DFT (r2SCAN) run on tetragonal cadmium tin selenide (CdSn4Se5) in I4/m finished: formation energy per atom = -0.45 eV atom⁻¹
BLYP run on cubic intermetallic ScTiMn4 in F-43m, two-up, two-down spin sequence (remark: doubtful: the cell isn't fully relaxed) finished: D(E) averaged from about 0.2 eV below to about 0.2 eV above EF = 1.432 states/eV per atom, maximum local spin moment = 0.647 μB, energy relative to the ferromagnetically initialized state = 13.11 meV per Mn atom
DFT (PBEsol) run on Y3Ru2Pb in P4/mmm (remark: without LO-TO splitting) finished: highest phonon wavenumber at q = 0 (without LO–TO splitting) = 210 cm-1
AM05 run on trigonal thallium tungsten fluoride (Tl2WF6) in P-3m1 finished: D(E) averaged from about 0.2 eV below to about 0.2 eV above EF = 1.668 states/eV per atom
AM05 run on tetragonal intermetallic Nb5Cu3 in P4/mmm, keeping the Zr5Cu3 lattice finished: D(E) averaged from about 0.2 eV below to about 0.2 eV above EF = 1.410 states/eV per atom
hybrid DFT (HSE06) run on ZnTe in R3m finished: calculated minimum direct band gap = 2.178 eV, VRH shear modulus G = 23.96 GPa, isotropic Young's modulus in the Voigt–Reuss–Hill (VRH) scheme = 61.52 GPa, elastic stiffness coefficient c11 = 81.94 GPa, elastic stiffness coefficient c12 = 33.86 GPa, elastic stiffness coefficient c13 = 25.22 GPa; vs measured: ZnTe (F-43m): shear modulus 23.5 GPa, Young's modulus 60 GPa (polycrystal, 298 K); ZnTe (sphalerite, F-43m): band gap 2.25 eV (at Γ)
DSH run on tetragonal indium germanate in P4_32_12 finished: calculated minimum direct band gap = 5.076 eV; vs measured: In2Ge2O7 (C2/m): band gap 4.43 eV
MEAM (force field) run on B19 VPt in Pmma, +3.6% [100] uniaxial strain finished: strain energy per atom = 20.01 meV/atom, σ (uniaxial, tension positive) = 11.39 GPa
DFT (PBEsol) run on tetragonal Pb2SnSiP4 in I-4 (remark: doubtful: the gap is so narrow that the bands may be inverted) finished: hole conductivity effective mass (directional harmonic mean) = 0.531 m₀
PET-MAD-S 1.6 (machine-learned potential) run on tetragonal Cs3H2F in I4/mmm finished: lowest optical-branch frequency at the BZ center (negative for an imaginary mode) = 28.49 cm-1
DFT (r2SCAN) run on C14 Laves phase TaCo2, +1% equibiaxial strain in (0001) finished: atomic volume = 12.5 Å³ per atom; vs measured: unstrained TaCo2 (Fd-3m): volume 12.59 Å³/atom (diffraction)
PBEsol+SOC run on WMn2Zn in P4/mmm finished: net magnetic moment μ = 0.44 μ_B/atom